Computed values

compound	system	experimental value	functional	remark	E_vac − E_CBM [eV]
Sn₂HfS₄Se₂	point defect Se(S)× (site 3 of 4) in a sheet, simulation box of 27 atoms	-	PBE	doubtful	5.66
rock-salt RbCl	(0 0 1) slab, d_slab = 16.4 Å	RbCl (Fm-3m): electron affinity = 0.5 eV (film, photoelectric yield with synchrotron radiation)	HSE06	-	0.93